Task: estimate the DFT-PBEsol result for Gd₃CuAg₂O₆ in C2/m.
Answer: net moment 1.8 μB/atom

Q: What does DFT-r2SCAN give for Pb₂ScTaO₆ in P4/mmm?
A: The theoretical band gap is 2.5 eV.

Task: estimate the r2SCAN+D3(BJ) result for β-GaS in P6₃/mmc (ε_[11-20] = +2%, uniaxial).
Answer: volume 22 Å³/atom
Experimentally, unstrained GaS (P63/mmc) has a volume of 21.57 Å³/atom (diffraction).

Task: estimate the PET-OMat-S (machine-learned potential) result for TaIrRhZn in I-4m2 (ε_[001] = -0.75%, uniaxial).
Answer: volume 15 Å³/atom